DFT results

formula  space group  system  lab value  theory  remark  result
HgZnSeTe  R3m  -  -  DFT-HSE06  -  calculated widest gap near the Fermi level 0.736 eV; calculated gap between filled and empty levels 0.736 eV
Zr2S3Se  P3m1  -  -  DFT (LDA)  -  calculated widest gap near the Fermi level 0.346 eV; calculated gap between filled and empty levels 0.346 eV
ordered Ge0.2Si0.8  Cm  Sb at the Si position (site 1 of 8), 1 out of 24  Ge0.2Si0.8 (alloy, amorphous): optical gap 1.62 eV (film, hydrogenated (a-Si1-xGex:H), glow discharge)  DFT-PBE  -  calculated widest gap near the Fermi level 0.531 eV; calculated gap between filled and empty levels 0.000 eV
AlInGa2S6  R3  -  -  PBEsol+D3(BJ)  doubtful  calculated widest gap near the Fermi level 1.243 eV; calculated gap between filled and empty levels 1.243 eV
GaAlO3  R32  Sn at the Ga position, 1 out of 8  GaAlO3 (alloy, R-3c): band gap 6.45 eV (film, XPS energy-loss onset)  mBJ  -  calculated widest gap near the Fermi level 4.567 eV; calculated gap between filled and empty levels 0.000 eV
β-Ge3N4  P63/m  C substituting for N (site 1 of 2), 1 in 16  -  HSEsol  -  calculated widest gap near the Fermi level 1.946 eV; calculated gap between filled and empty levels 1.946 eV; net spin moment of the cell 1 μB; largest spin moment on one atom 0.415 μB
Sc2AlInN4  P2/m  Ti at the Al position, 1 out of 4  -  DFT-PBEsol  -  calculated widest gap near the Fermi level 0.915 eV; calculated gap between filled and empty levels 0.000 eV
4H-ZnS  -  neutral S-site vacancy (site 2 of 2), +2.4% biaxial strain in the (0001) plane, 32-atom supercell  undoped ZnS (4H, P63mc): band gap 3.85 eV  DFT-PBE  -  calculated widest gap near the Fermi level 1.594 eV; calculated gap between filled and empty levels 1.594 eV
nitratine (NaNO3)  R-3c  F substituting for O, 8.33% F  -  DFT-PBEsol  doubtful  calculated widest gap near the Fermi level 1.115 eV
γ-GaSe  -  neutral Se-site vacancy (site 1 of 2), -1.5% biaxial strain in the (0001) plane, 28-atom supercell  undoped GaSe (R3m): band gap 2.0 eV  HSE06@PBE  -  calculated widest gap near the Fermi level 1.214 eV; calculated gap between filled and empty levels 1.214 eV
GeSi2  P3m1  -  -  PBE0  -  calculated widest gap near the Fermi level 1.802 eV; calculated gap between filled and empty levels 1.802 eV
WS2  -  neutral S-on-W antisite defect in a sheet, 36-site supercell  -  DFT-HSE06  doubtful  calculated widest gap near the Fermi level 0.873 eV
zinc-blende BP  -  neutral B-site vacancy, 54-site supercell  undoped BP (F-43m): band gap 2.02 eV  DFT-PBEsol  -  calculated widest gap near the Fermi level 0.475 eV; calculated gap between filled and empty levels 0.000 eV
scheelite SrWO4  -  N at the O position, 1 out of 16  -  DFT-r2SCAN  -  calculated widest gap near the Fermi level 2.860 eV; calculated gap between filled and empty levels 1.138 eV
CaZnO2  P3m1  -  -  DFT-HSE06  -  calculated widest gap near the Fermi level 2.989 eV; calculated gap between filled and empty levels 2.989 eV
SnSiO4  P-421m  -  -  mBJ  -  calculated widest gap near the Fermi level 3.495 eV; calculated gap between filled and empty levels 3.495 eV